DFT results

## Re2C (space group P6_3/mmc, No. 194)
BLYP results
elastic stiffness constant C33: 840 GPa
elastic stiffness constant C44: 213 GPa
elastic stiffness constant C66: 222 GPa

## pyrite-type RuO2
vdW-DF2 results
elastic stiffness constant C33: 403 GPa
elastic stiffness constant C44: 140 GPa
elastic stiffness constant C66: 140 GPa
lab value: C44 144 GPa (cubic Pa-3, Brillouin scattering)

## gray As (space group R-3m, No. 166)
LAK results
remark: it relaxed far from the starting structure
elastic stiffness constant C33: 11.6 GPa
elastic stiffness constant C44: 1.5 GPa
elastic stiffness constant C66: 41.9 GPa
lab value: C33 59.1 GPa (α-As), C44 22.57 GPa (295 K, quoted from Pace et al.), C66 50 GPa (single crystal, ultrasonic pulse echo)

## NaCl-type YbAs
optB86b-vdW results
elastic stiffness constant C33: 160 GPa
elastic stiffness constant C44: 17.6 GPa
elastic stiffness constant C66: 17.6 GPa
lab value: C44 47 GPa (NaCl structure, single crystal, Brillouin scattering)

## galenobismutite (PbBi2S4)
optB86b-vdW results
elastic stiffness constant C33: 86.9 GPa
elastic stiffness constant C44: 37.6 GPa
elastic stiffness constant C66: 25.5 GPa

## Fe3Si (space group Fm-3m, No. 225)
MS2 results
elastic stiffness constant C33: 331 GPa
elastic stiffness constant C44: 182 GPa
elastic stiffness constant C66: 182 GPa
lab value: C44 135 GPa (single crystal, 293 K, ultrasonic)

## alpha-Al2O3 (space group R-3c)
B3LYP results
elastic stiffness constant C33: 494 GPa
elastic stiffness constant C44: 137 GPa
elastic stiffness constant C66: 163 GPa
lab value: C33 498.1 GPa (sapphire, single crystal, 293 K, synthetic, ultrasonic), C44 147 GPa (corundum, single crystal, adiabatic), C66 167 GPa (trigonal, single crystal)

## Cu6Sn5 (space group C2/c, No. 15)
revPBE+D3 results
elastic stiffness constant C33: 156 GPa
elastic stiffness constant C44: 38.6 GPa
elastic stiffness constant C66: 47.1 GPa